Calculated properties

* ordered GeS0.5Se1.5 (Cm, #8), (001) plane strained biaxially by -2.4%: rVV10 E(ε) − E(0) 6.608 meV per atom, mean biaxial stress (tension positive) -1.600 GPa
* Ca4PAsBr2 (P2/m, #10): DFT-PBEsol minimum optical phonon frequency ω_min at the Γ point (imaginary modes negative) 64.23 cm⁻¹, average electronic part of the relative permittivity 6.074, long-wavelength index of refraction (isotropic average) 2.465
* Nb4Ta3TiSi4 (C2/m, #12): DFT-r2SCAN density of states within about 0.4 eV of the Fermi energy 0.518 states/eV per atom, highest phonon frequency at q = 0 for the cell used in the calculation 400.9 cm⁻¹
* Lu2S2Te (Immm, #71), in the unit cell of Sc2S2Te: DFT-r2SCAN calculated minimum direct band gap 2.022 eV
* CuS (F-43m, #216): r2SCAN+rVV10 V/N 17.0 Å³ per atom [measured: CuS (P63/mmc): volume = 17.01 Å³/atom (diffraction)]
* NiGe (P213, #198), in the unit cell of NiSi: AM05 density of states within about 0.2 eV of the Fermi energy 0.340 states/eV per atom
* Zr2AlC (R3m, #160): DFT-HSE06 V/N 17.2 Å³ per atom
* Rb2HgSe (Fm-3m, #225): vdW-DF calculated energy band gap 2.03 eV
* MgHg3SeTe3 (R3m, #160), (0001) plane strained biaxially by -1.6%: SOGGA minimum optical phonon frequency ω_min at the Γ point (imaginary modes negative) 16.51 cm⁻¹
* N2O (Pnma, #62): HISS calculated minimum direct band gap 8.492 eV
* MgCd3ZnTe5 (R3m, #160): DFT-r2SCAN formation energy -0.65 eV/atom
* LaRhAl4Si2 (P4/mmm, #123): DFT-PBEsol V/N 17.9 Å³ per atom
* L12 CrNi3: DFT-HSE06 (remark: doubtful) V/N 11.5 Å³ per atom
* PdSi2 (Pnnm, #58): DFT-r2SCAN density of states within about 0.2 eV of the Fermi energy 0.293 states/eV per atom
* HfNb2Mo3 (Cmmm, #65): DFT-r2SCAN density of states within about 0.2 eV of the Fermi energy 1.010 states/eV per atom
* Ba2SnS4 (Ama2, #40): DFT-PBEsol conduction-band effective mass 0.47 m0